ZrNbB2 (space group Amm2)
functional: r2SCAN
compression modulus: 219 GPa

Ag₈Al₃ (space group C2/m, monoclinic), (112)-oriented surface
functional: r2SCAN
E_surf: 1.01 J/m2

NbP (space group Fm-3m, cubic), no spin
functional: r2SCAN
heat of formation: -0.71 eV per atom

Ni₃TeO₆ (space group R3, rhombohedral)
functional: r²SCAN+U
volumetric mass density: 6.36 g cm⁻³
E_hull (compound itself excluded from the hull): -39 meV/atom

HfRhGa (space group Pnma), (101) surface
functional: r2SCAN
workfunction: 4.48 eV

β′-MoO₃
functional: HSE06
computed smallest valence-to-conduction band separation at the same k-point: 2.83 eV
computed band-gap energy (incl. SOC): 2.82 eV
measured: MoO3 (orthorhombic alpha-MoO3, Pnma): smallest direct gap 3.2 eV (nanostructure, diffuse reflectance spectroscopy); MoO3 (orthorhombic layered, Pnma): band gap 3.0 eV

TiFeCoGe (space group F-43m)
functional: r2SCAN
heat of formation: -0.38 eV per atom

La2Cu5Ga3 (space group Ibam)
functional: r2SCAN
heat of formation: -0.37 eV per atom

MnAl₂ (space group P4/mmm, tetragonal)
functional: r2SCAN
atomic volume: 15.3 Å³ per atom

YPt₂Zn₉ (space group I4₁/amd, tetragonal)
functional: r2SCAN
heat of formation: -0.45 eV per atom

beta-GaSe (space group P6₃/mmc, hexagonal)
functional: DD-r²SCANH with spin-orbit coupling
lowest direct band-to-band transition energy minus band gap in DD-r2SCANH: 0.00 eV

Pt₄Cu₃ (space group R-3m, rhombohedral)
functional: r²SCAN+rVV10
G-modulus: 84 GPa
Young's modulus E: 225 GPa